GaAl3N3P in Cm, Si substituting for Al (site 3 of 6), 1 in 12 | HSE06 | calculated largest eigenvalue gap in the neighborhood of the Fermi level: 0.290 eV | calculated E_LUMO − E_HOMO: 0.000 eV
HfZrN2O in No. 107, neutral oxygen monovacancy, 25-atom cell | DD-r²SCANH (remark: doubtful) | calculated largest eigenvalue gap in the neighborhood of the Fermi level: 1.967 eV
GeSiO4 in No. 65, substitutional arsenic impurity at the oxygen site (next to 2 Ge and 1 Si), 1 in 32 | r²SCAN | calculated largest eigenvalue gap in the neighborhood of the Fermi level: 1.393 eV | calculated E_LUMO − E_HOMO: 1.393 eV
LiZnCl3 in No. 36 | HISS | calculated largest eigenvalue gap in the neighborhood of the Fermi level: 6.620 eV | calculated E_LUMO − E_HOMO: 6.620 eV
stannite copper zinc tin selenide | PBE0 (remark: doubtful) | calculated largest eigenvalue gap in the neighborhood of the Fermi level: 1.222 eV [observed: Cu2ZnSnSe4 (kesterite, I-4): band gap 1.0 eV (approximate value)]
SnPt2S2Se4 in No. 12, neutral tin-on-platinum antisite defect, 27-atom cell | sX-LDA | calculated largest eigenvalue gap in the neighborhood of the Fermi level: 0.674 eV | calculated E_LUMO − E_HOMO: 0.674 eV
BaCa2P2 in No. 164 | mBEEF | calculated largest eigenvalue gap in the neighborhood of the Fermi level: 2.100 eV | calculated E_LUMO − E_HOMO: 2.100 eV
Mo4S2Se3Te3 in No. 1, substitutional iodine impurity at the tellurium site (site 2 of 3), 1 in 6 | HSE06+D3(BJ) | calculated largest eigenvalue gap in the neighborhood of the Fermi level: 1.014 eV | calculated E_LUMO − E_HOMO: 0.000 eV
Pb2HfSnO6 in No. 146, neutral hafnium-on-lead antisite defect (site 1 of 2), 30-atom cell | DD-PBE0 | calculated largest eigenvalue gap in the neighborhood of the Fermi level: 3.138 eV | calculated E_LUMO − E_HOMO: 3.138 eV
Cd4SSeTe2 in No. 38, neutral fluorine interstitial, 32-atom cell | vdW-DF2 | calculated largest eigenvalue gap in the neighborhood of the Fermi level: 0.372 eV | calculated E_LUMO − E_HOMO: 0.000 eV
CaMg6VO8 in No. 123, neutral oxygen monovacancy (next to 1 Ca and 5 Mg), 32-atom cell | HSE06 (remark: doubtful) | calculated largest eigenvalue gap in the neighborhood of the Fermi level: 2.550 eV
BeZn7Te8 in Amm2, Al substituting for Zn (site 1 of 4), 1 in 14 | MS-PBEl | calculated largest eigenvalue gap in the neighborhood of the Fermi level: 1.603 eV | calculated E_LUMO − E_HOMO: 0.000 eV
chalcopyrite ZnSnP2 in I-42d, Mg substituting for Zn, 1 in 8 | HSE06 | calculated largest eigenvalue gap in the neighborhood of the Fermi level: 1.732 eV | calculated E_LUMO − E_HOMO: 1.732 eV [observed: undoped ZnSnP2 (I-42d): band gap 1.66 eV (298 K, direct)]
Li6CuB4O10 in P1, neutral Li vacancy (site 6 of 6), 42-atom cell | r²SCAN0 (remark: doubtful) | calculated largest eigenvalue gap in the neighborhood of the Fermi level: 3.278 eV
Mg3ZnSi2O8 in No. 166 | r²SCANh | calculated largest eigenvalue gap in the neighborhood of the Fermi level: 5.544 eV | calculated E_LUMO − E_HOMO: 5.544 eV
TeS2 (tellurium disulfide) in No. 5 | HSE06+D3(BJ) | calculated largest eigenvalue gap in the neighborhood of the Fermi level: 1.888 eV | calculated E_LUMO − E_HOMO: 1.888 eV
Ag2SnSTe2 in No. 8 | HSE06 (remark: doubtful: the k-points may have missed a band edge, or a crossing of bands) | calculated largest eigenvalue gap in the neighborhood of the Fermi level: 0.562 eV | calculated E_LUMO − E_HOMO: 0.562 eV
PbCd3SeTe3 in No. 25, neutral selenium-on-tellurium antisite defect (next to 3 Cd and 1 Pb), 32-atom cell | DD-r²SCANH | calculated largest eigenvalue gap in the neighborhood of the Fermi level: 2.095 eV | calculated E_LUMO − E_HOMO: 2.095 eV
Pb3Hf2TiO9 in P3m1, V substituting for Hf (site 1 of 2), 1 in 4 | HSE06 | calculated largest eigenvalue gap in the neighborhood of the Fermi level: 3.091 eV | calculated E_LUMO − E_HOMO: 3.091 eV | total magnetization of the cell: 1 μB | highest spin magnetic moment among all atomic sites: 0.992 μB
α-silver gallate, substitutional gold impurity at the silver site, 1 in 7 | TPSSh | calculated largest eigenvalue gap in the neighborhood of the Fermi level: 1.444 eV | calculated E_LUMO − E_HOMO: 1.444 eV [observed: undoped AgGaO2 (3-layer polytype, R-3m): band gap 2.5 eV (powder, diffuse reflectance)]
SrPb3S4 in No. 65 | r²SCAN | calculated largest eigenvalue gap in the neighborhood of the Fermi level: 1.059 eV | calculated E_LUMO − E_HOMO: 1.059 eV
NaCl-type gallium(III) nitride | DD-RSH-CAM | calculated largest eigenvalue gap in the neighborhood of the Fermi level: 2.396 eV | calculated E_LUMO − E_HOMO: 2.396 eV [observed: GaN (hexagonal, P63mc): band gap 3.44 eV (298 K)]
Li2TiF6 (lithium hexafluorotitanate) in No. 162, substitutional oxygen impurity at the fluorine site, 5.56% O | HSE06 (remark: doubtful) | calculated largest eigenvalue gap in the neighborhood of the Fermi level: 3.569 eV
YScGe2O7 in No. 5 | LDA | calculated largest eigenvalue gap in the neighborhood of the Fermi level: 4.123 eV | calculated E_LUMO − E_HOMO: 4.123 eV
Cs2CaCd2O4 in C2/m, neutral Ca-on-Cd antisite, 27-atom cell | DD-RSH-CAM | calculated largest eigenvalue gap in the neighborhood of the Fermi level: 4.125 eV | calculated E_LUMO − E_HOMO: 4.125 eV
RhSi3As2 in No. 1 | GW (G0W0 from r²SCAN) (remark: doubtful: the k-points may have missed a band edge, or a crossing of bands) | calculated largest eigenvalue gap in the neighborhood of the Fermi level: 1.046 eV | calculated E_LUMO − E_HOMO: 1.046 eV
Ta2O5 in Cmcm, neutral Ta vacancy, 42-atom cell | TPSSh (remark: doubtful) | calculated largest eigenvalue gap in the neighborhood of the Fermi level: 1.762 eV [observed: undoped Ta2O5 (phase not stated): band gap 4.0 eV (approximate)]
Zn2Si2P3As in No. 5, substitutional antimony impurity at the arsenic site, 1 in 4 | r²SCAN0 | calculated largest eigenvalue gap in the neighborhood of the Fermi level: 2.603 eV | calculated E_LUMO − E_HOMO: 2.603 eV
K2BC3N3 in No. 43, substitutional oxygen impurity at the nitrogen site (5-fold site), 1 in 12 | r²SCAN+D3(BJ)-ATM (remark: doubtful: the result may have an error that comes from the set-up or the analysis) | calculated largest eigenvalue gap in the neighborhood of the Fermi level: 1.480 eV
CsRbCa2Bi2 in P4mm, neutral Ca vacancy, 24-atom cell | HSE06 | calculated largest eigenvalue gap in the neighborhood of the Fermi level: 0.501 eV | calculated E_LUMO − E_HOMO: 0.000 eV | total magnetization of the cell: 2 μB | highest spin magnetic moment among all atomic sites: 0.290 μB
Zn2Ti3O8 in No. 12 | HSE06 | calculated largest eigenvalue gap in the neighborhood of the Fermi level: 4.031 eV | calculated E_LUMO − E_HOMO: 4.031 eV
zircon-type lutetium vanadate, substitutional copper impurity at the vanadium site, 1 in 6 | HSE06 | calculated largest eigenvalue gap in the neighborhood of the Fermi level: 2.652 eV | calculated E_LUMO − E_HOMO: 1.556 eV [observed: undoped LuVO4 (I41/amd): band gap 3.8 eV (single crystal)]